| compound | symmetry | system | method | remark | result | experiment |
|---|---|---|---|---|---|---|
| Ta2O5 | - | (010) film, about 13 Å thick, with S for the outermost O | PBEsol | - | avg. NN distance rNN 2.026 Å; geometric thickness (center to center of the outermost atoms) 12.94 Å; distance from a substituent to the closest unsubstituted atom of the slab 2.234 Å | - |
| MnSnSbAsO8 | Cm | - | PBE | - | magnetization M 0.41 μ_B/atom | - |
| SnSSe | C2/m | sheet, 2 layers | HSE06@PBE | - | calculated smallest valence-to-conduction band gap at the same k-point 1.509 eV | - |
| Ag₃NbS₄ | P4̄3m, No. 215 | - | PET-OMAD-S (machine-learned potential) | - | cell volume per atom 26.4 Å^3/atom | - |
| AlMn₂Sb | P2₁, No. 4 | (001) surface, d_slab = 14.8 Å | r2SCAN | - | work function φ 4.19 eV | - |
| C₅Ge₃Pb₄Si₄ | Pm, No. 6 | - | r2SCAN | - | mean Pb–neighbor distance (2 nearest neighbors) 2.305 Å | - |
| CGe₃Si₂ | Imm2, No. 44 | - | PBEsol | - | cell parameter a 3.619 Å; lattice constant b 3.721 Å; c 15.82 Å; D_calc 4.460 g/cc; avg. NN distance rNN 2.207 Å; minimum distance between any two atoms 2.037 Å | - |
| cobalt distannide | I4/mcm, No. 140 | (101) surface, d_slab = 6.2 Å | MACE-MPA-0 (machine-learned potential) | - | surface energy per unit area 0.80 J m⁻² | - |
| AlAsGaP | R3m, No. 160 | neutral As antisite on the Al site, 28-atom host supercell | HSE06@PBE | - | calculated widest DOS gap near the Fermi level EF 1.151 eV; calculated energy gap between occupied and unoccupied states 0.691 eV | - |
| NbSTe | R3m, No. 160 | - | optB86b-vdW | - | density of states within about 0.2 eV of the Fermi energy 0.965 states/eV per atom; mean Fermi velocity ⟨vF⟩ 2.207 10⁵ m/s | - |
| S₄SnZr | P2/m, No. 10 | 2D sheet, 2-layer slab | r2SCAN | - | E_vac − E_CBM 6.35 eV | - |
| HfN₅Ti₂Zr₂ | C2/m, No. 12 | neutral Hf antisite on the Zr site, 30-atom supercell, referenced to the pure elements | r2SCAN | - | ΔEf 0.00 eV | - |
| Cu₂InO₁₆ScW₄ | C2, No. 5 | - | PBE | - | calculated VBM–CBM gap 0.82 eV | - |
| gallium phosphide | - | (110) surface, d_slab = 15.6 Å | r²SCAN+rVV10 | - | surface energy per unit area 1.06 J m⁻² | surface energy = 1.5 J/m² (single crystal, (110) face, indentation bend fracture) |
| vanadium(III) oxychloride | Pmmn, No. 59 | - | PBE+D3(BJ) | - | cell parameter a 3.327 Å; lattice constant b 3.744 Å; c 7.770 Å; D_calc 3.514 g/cc; avg. NN distance rNN 2.081 Å; average interlayer spacing 7.770 Å | a = 3.78, b = 3.3, c = 7.91 Å (orthorhombic layered oxyhalide (FeOCl type), on the paper's own axes), density = 3.45 g/cm³ (X-ray density) |
| IrMo₂O₈Ti | P2/m, No. 10 | - | MACE-MPA-0 (machine-learned potential) | - | cell volume per atom 11.6 Å^3/atom | - |
| BrPV | P6₃mc, No. 186 | - | PBE+D3(BJ) | - | cell parameter a 3.275 Å; c 11.73 Å; D_calc 4.935 g/cc; avg. NN distance rNN 2.418 Å; average interlayer spacing 5.863 Å | - |
| AgAl₂Co | P4mm, No. 99 | (110) surface, d_slab = 4.5 Å | PBEsol | - | work function φ 4.57 eV | - |
| ZrO2 | P42/nmc | (100) surface, 7.2 Å film | PBEsol | - | E_vac − E_CBM 2.59 eV | ZrO2 (phase not stated): electron affinity = 2.4 eV |
| AsGaIn₂Sb₂ | Imm2, No. 44 | (010) surface, d_slab = 11.4 Å | r2SCAN | doubtful | density of states within about 0.2 eV of the Fermi energy 0.414 states/eV per atom | - |
| AsBr₂Pb₂Rb | P6̄m2, No. 187 | (112̄0) surface, d_slab = 6.4 Å | PBEsol | - | ionization potential 4.38 eV | - |
| BiSb3SeS3Te2 | - | sheet | HSEsol | doubtful | E_vac − E_CBM 4.75 eV | - |
| B₂Ir₃La | P6/mmm, No. 191 | Ba-on-La substitution, Ba doping level: 25% | LAK | - | density of states within about 0.4 eV of the Fermi energy 0.206 states/eV per atom | - |
| ε-indium monoselenide | P6̄m2, No. 187 | 2D sheet, 2-layer slab | HSE06@PBE | - | ionization potential 5.99 eV | - |
| Ag₂BrCl₂Cs | P2₁/m, No. 11 | - | PBEsol | - | elastic-constant Debye temperature TD 106.8 K | - |
| hexagonal ditantalum nitride | P3̄1m, No. 162 | - | PET-MAD-S 1.6 (machine-learned potential) | - | G_Hill 113.7 GPa; polycrystalline Young's modulus (Hill) 294.7 GPa; single-crystal elastic constant C11 370.4 GPa; single-crystal elastic constant C12 142.0 GPa; single-crystal elastic constant C13 198.1 GPa; single-crystal elastic constant C33 348.9 GPa | Ta2N (P63/mmc): Young's modulus = 400 GPa (film, vacuum annealed at 600 C, on sapphire, nanoindentation) |
| Ge₂IrNi₃Si₂ | I4mm, No. 107 | - | PBE | - | D_calc 8.993 g/cc; avg. NN distance rNN 2.429 Å; cell parameter a 4.632 Å; c 9.808 Å; mean Ni–neighbor distance (10 nearest neighbors) 2.602 Å; mean Ir–neighbor distance (10 nearest neighbors) 2.617 Å | - |
| CrHO₂ | Pm, No. 6 | neutral H self-interstitial, 32-atom host supercell | PBEsol | - | total magnetic moment per cell 1 Bohr magnetons; largest single-site spin moment (m_max) 3.185 Bohr magnetons | - |
| Cu3NiAl4 | Im-3m | - | PBE | - | D_calc 5.723 g/cc; avg. NN distance rNN 2.563 Å; cell parameter a 5.919 Å; mean Ni–neighbor distance (8 nearest neighbors) 2.563 Å; mean Cu–neighbor distance (8 nearest neighbors) 2.563 Å | - |
| dinickel boride | I4/mcm, No. 140 | - | PBEsol | - | cell volume per atom 8.5 Å^3/atom | volume = 8.82 Å³/atom (diffraction) |
| NiRuSi₂ | P2₁, No. 4 | (001) surface, d_slab = 9.1 Å | PBEsol | - | surface energy per unit area 2.14 J m⁻² | - |
| Al₄O₈Si | C2/m, No. 12 | (001) surface, d_slab = 14.8 Å | RPBE | doubtful: it includes the strain energy of another functional's geometry | surface energy per unit area 1.71 J m⁻² | - |